Calculated properties

At the MACE-MPA-0 (machine-learned potential) level, Mg2SiO4 (space group P-3m1) (remark: without LO-TO splitting) shows an ω_max(Γ) of 916 cm⁻¹. Experiment gives Mg2SiO4 (Fd-3m) a highest zone-centre phonon of 834 cm⁻¹ (Raman).
At the DFT (PBEsol) level, TiTaMo6 (space group P4/mmm) shows an average DOS within approximately ±0.2 eV of the Fermi level of 0.580 states/eV per atom.
At the rev-vdW-DF2 level, LuSBr (space group Pmmn) shows an E_form of -2.2 eV atom⁻¹.
According to PBE+D3, zinc-blende CdS (space group F-43m) has a volume of 25 Å^3/atom. Measurements on it find a volume of 24.81 Å³/atom (diffraction).
According to MACE-MPA-0 (machine-learned potential), a two-dimensional structure of Ga6Te3Se2S (isotropic in-plane strain of +1%) has a strain energy per atom of 1.237 meV/atom and a mean normal membrane stress (tension positive) of 0.506 N/m.
According to DFT (PBEsol), TaNbN2 (space group Pc) has a density of 11.76 g/cm3, an average nearest-neighbor distance ⟨dNN⟩ of 2.203 Å, a cell length a of 4.083 Å, a b-axis length of 4.084 Å, a lattice constant c of 5.503 Å and a β (conventional cell) of 111.8 degrees.
At the PBE0@PBE level, GaB3N3P (space group Cm) shows a theoretical electronic band gap of 3.1 eV.
According to DFT (PBEsol), HgZnSe2 (space group P2) has an E_form of -0.3 eV atom⁻¹.